Calculated properties

YScTa₂O₈ (yttrium scandium tantalum oxide) in No. 3, uniaxially strained by +1% along [010]
functional: PBEsol
a-axis length: 4.935 Å
b-axis length: 5.702 Å
unit-cell edge length c: 5.171 Å
density: 7.128 g/cm3
mean nearest-neighbor separation: 1.965 Å
minimum first-shell distance around Ta: 1.891 Å

YSc₂In₂N₅ (yttrium scandium indium nitride) in No. 160
functional: LDA
remark: doubtful: it includes the strain energy of another functional's geometry
formation energy per atom: -1.36 eV per atom

SiSn in No. 166
functional: vdW-DF-cx
formation energy per atom: 0.23 eV per atom

argutite (germanium dioxide), (001) plane strained biaxially by +2.4%, remaining dimensions unchanged
functional: rigid-ion Morse (force field)
strain energy: 18.79 meV per atom
mean biaxial stress (tension positive): 12.28 GPa

intermetallic Co₅CuSn₂ in No. 25
functional: LDA
net spin moment: 0.55 μ_B/atom

CdSn₃S₂Se₂ in No. 166, (0001)-plane biaxial strain: -1%
functional: LDA
a-axis length: 4.006 Å
unit-cell edge length c: 39.78 Å
density: 6.222 g/cm3
mean nearest-neighbor separation: 2.823 Å
minimum first-shell distance around Sn: 2.841 Å
maximum first-shell bond length around tin: 2.919 Å

HfSiC₂ in No. 186, (0001)-plane biaxial strain: +1.5%
functional: PBE
calculated direct gap Eg,dir: 1.139 eV

CrHf₄NbN₆ (chromium hafnium niobium nitride) in No. 164, uniaxial [0001] strain of +2.4%, laterally clamped
functional: PET-OMat-S (machine-learned potential)
strain energy: 6.611 meV per atom
σ (uniaxial, tension positive): 7.845 GPa

Nb₃VC₂N₂ in No. 156
functional: r²SCAN
density of electronic states g(E) within roughly 0.2 eV on either side of the Fermi level: 0.550 states/eV per atom

Ge₂Sn in No. 164
functional: r²SCAN
mean atomic volume: 26.9 Å^3/atom

CuZr in Pm-3m, +1% uniaxial strain along [110], other dimensions held
functional: r²SCAN
density of electronic states g(E) within roughly 0.2 eV on either side of the Fermi level: 1.402 states/eV per atom
average band velocity magnitude at EF: 2.874 10⁵ m/s
strain energy: 0.804 meV per atom
σ (uniaxial, tension positive): 1.618 GPa

In₂GaAs₃ (indium gallium arsenide) in No. 44
functional: PBEsol
a-axis length: 4.201 Å
b-axis length: 12.61 Å
unit-cell edge length c: 5.955 Å
density: 5.517 g/cm3
mean nearest-neighbor separation: 2.516 Å

InBSCl₄ in No. 216
functional: PBEsol
density of electronic states g(E) within roughly 0.2 eV on either side of the Fermi level: 1.574 states/eV per atom

Zr2TiSnS8 in C2/m, C2/m order with 33% unlike pairs
functional: r2SCAN+rVV10
remark: doubtful: it includes the strain energy of another functional's geometry
energy relative to the C2/m ordering with 67% unlike pairs: -21.16 meV per atom

rock-salt titanium nitride
functional: LDA
mean atomic volume: 9.1 Å^3/atom
expt.: volume = 9.51 Å³/atom (diffraction)

Ge3SiO8 in C2/m
functional: PBEsol
calculated direct gap Eg,dir: 2.113 eV

intermetallic BaHg in No. 221, (001)-plane biaxial strain: +2%
functional: PBE+D4
density of electronic states g(E) within roughly 0.2 eV on either side of the Fermi level: 0.716 states/eV per atom
average band velocity magnitude at EF: 6.490 10⁵ m/s
mean biaxial stress (tension positive): 0.990 GPa

CoNiSi2 in P4/mmm, -3.6% biaxial strain in the (100) plane
functional: PBE
lowest Γ-point phonon frequency excluding acoustic modes (imaginary reported as negative): 117.4 1/cm

titanium aluminide (TiAl) in No. 65
functional: rev-vdW-DF2
remark: without LO-TO splitting
highest-frequency Γ mode without LO–TO splitting: 304 1/cm

Ruddlesden-Popper Sr₂ZrO₄ in No. 139, (001)-plane biaxial strain: -4.5%
functional: BLYP
remark: doubtful
harmonic average of the effective mass of holes over crystal directions: 1.425 m_0

half-Heusler MnPdSb, FM spin arrangement
functional: PBEsol
net spin moment: 1.37 μ_B/atom
expt.: MnPdSb (C1b, F-43m): saturation moment per atom = 1.32 μB

K₅CuSe₃ (potassium copper selenide) in No. 189, (0001)-plane biaxial strain: -0.75%
functional: PBEsol
strain energy: 0.731 meV per atom
mean biaxial stress (tension positive): -0.406 GPa

FeBr2, sheet
functional: PBEsol
E_vac − EF: 5.12 eV

InGa2AlAs4 in Cm, on the lattice of InGa2AlP4
functional: WC
calculated direct gap Eg,dir: 0.783 eV

Cs2Pb2Cl3Br3 in Pmmm, +2.4% uniaxial strain along [010]
functional: LDA
harmonic average of the effective mass of holes over crystal directions: 0.158 m_0

tetragonal barium titanate
functional: GW (G₀W₀@PBE)
calculated band gap: 3.29 eV
expt.: band gap = 3.3 eV

HfZr₂N₃ (hafnium zirconium nitride) in No. 10
functional: WC
mean atomic volume: 11.8 Å^3/atom

InAgO (indium silver oxide) in No. 123
functional: PBE
mean atomic volume: 18.1 Å^3/atom

alpha-bismuth monoiodide, C2/m configuration 2 prior to optimization
functional: AM05
remark: doubtful: it includes the strain energy of another functional's geometry
energy per atom referenced to form 1 in space group C2/m: 1.73 meV per atom

intermetallic BaPtCd in No. 187
functional: PBEsol
calculated band gap: 0.00 eV

NbReS₄ (niobium rhenium sulfide) in No. 187
functional: LDA
density of electronic states g(E) within roughly 0.2 eV on either side of the Fermi level: 0.746 states/eV per atom

Li₂Ni₃SbO₈ in No. 166, (0001)-plane biaxial strain: +4.5%
functional: MACE-MPA-0 (machine-learned potential)
mean atomic volume: 11.1 Å^3/atom